LDA gives MoP (P6$_{3}$/mmc, #194) a ΔH$_{f}$ of -0.72 eV per atom.
r²SCAN predicts that Ti$_{2}$Ag (I4/mmm, #139) (using the Zr$_{2}$Ag cell parameters) has a mean Fermi velocity ⟨v$_{F}$⟩ of 3.354 10⁵ m/s.
LDA predicts that Al$_{3}$Ta$_{3}$N$_{8}$ (P$\bar{6}$, #174) (at p = 10 GPa) (remark: doubtful) has a reciprocal of the direction-averaged inverse hole effective mass of 1.404 m_e.
PBEsol gives Cu$_{2}$GaAlO$_{4}$ (P$\bar{3}$m1, #164) (+2.4% biaxial (0001) strain at constant perpendicular cell length) a computed E$_{gap}$ of 1.19 eV. In the lab, unstrained CuAl0.5Ga0.5O2 (alloy, R-3m) shows a band gap of 2.84 eV (optical absorption).
rSCAN gives Si$_{4}$C$_{3}$Ge (P$\bar{4}$m2, #115) a density of states within about 0.2 eV of the Fermi energy of 0.159 states/eV per atom.
PBEsol predicts that Fe$_{6}$CoNi (Amm2, #38) has a cell volume per atom of 11.0 Å3/atom.
PBEsol predicts that Ti2NbVO8 (Pmmm) (-2% biaxial strain in the (100) plane) has a cell volume per atom of 10.3 Å3/atom.
MACE-MPA-0 (machine-learned potential) predicts that KCo$_{2}$In$_{9}$ (P6/mmm, #191) ((10$\bar{1}$0) in-plane biaxial strain of +1.5%) has a cell volume per atom of 25.0 Å3/atom. Measurements on unstrained KCo2In9 (P6/mmm) find a volume of 23.63 Å³/atom (293 K, diffraction).
PET-OMat-S+D3(BJ) (machine-learned potential) predicts that InGaTe$_{2}$ (P$\bar{3}$m1, #164) has a softest optical mode frequency at q = 0 (negative if unstable) of 18.58 cm⁻¹.
r²SCAN predicts that Ga$_{5}$InN$_{6}$ (P3m1, #156) (remark: doubtful) has an average high-frequency dielectric constant of 6.104 and a n$_{∞}$ (orientational average) of 2.471.
PBEsol gives MgZn$_{2}$In$_{2}$O$_{6}$ (R3m, #160) an electron effective mass of 0.19 m_e.
PBE predicts that V$_{2}$MoN$_{3}$ (Immm, #71) has a ΔH$_{f}$ of -0.65 eV per atom.
LDA predicts that alpha-SnS (Pnma, #62) (uniaxially strained by +1% along [001]) has a computed E$_{gap}$ of 0.71 eV. Experiment gives unstrained SnS (orthorhombic (GeS-type, Pnma)) a band gap of 1.16 eV (single crystal, 20 K, x-polarised optical absorption).
revPBE gives Ga$_{3}$AsSb$_{2}$ (P3m1, #156) a density of states within about 0.2 eV of the Fermi energy of 0.034 states/eV per atom.
PBE+D3(BJ) gives PbZnSSe (P3m1, #156) (uniaxially strained by -0.75% along [1$\bar{1}$00]) a mean transverse normal strain of 0.207 %.
vdW-DF-cx gives BaMnPbAs (Imm2, #44) a DOS at E$_{F}$ of 0.516 states/eV per atom and a maximum local spin moment of 3.682 μ_B.